Simulation summary

## orthorhombic In2Al2Ba3 (Immm)
PET-MAD-S 1.6 (machine-learned potential) results
volume per atom: 36.7 Å³ per atom

## rhombohedral MoTiCN (R3m)
DFT (r2SCAN) results
volume per atom: 10.0 Å³ per atom

## monoclinic Cd6Se5Te (Cm), (100) biaxial strain, ε = -1.6%
DFT-LDA results
volume per atom: 27.9 Å³ per atom

## antifluorite dilithium telluride, at a pressure of 2 GPa
DFT (r2SCAN) results
volume per atom: 21.6 Å³ per atom
experiment: Li2Te (Fm-3m) at ambient pressure: volume = 22.93 Å³/atom (diffraction)

## cubic cobalt monoaluminide (P213), +1% [001] uniaxial strain
DFT-LDA results
volume per atom: 11.5 Å³ per atom

## rutile hafnium(IV) oxide (P42/mnm)
DFT (PBE) results
volume per atom: 12.5 Å³ per atom
experiment: HfO2 (P21/c): volume = 11.53 Å³/atom (diffraction)

## WCrSiN (Pmm2)
SevenNet-0 (machine-learned potential) results
remark: doubtful: it relaxed to a cell whose proportions differ from the given one's by over 8%
volume per atom: 12.1 Å³ per atom

## monoclinic Nb3TaTi2N6 (Cm), (100) biaxial strain, ε = -1.2%
PET-OMat-S (machine-learned potential) results
volume per atom: 10.4 Å³ per atom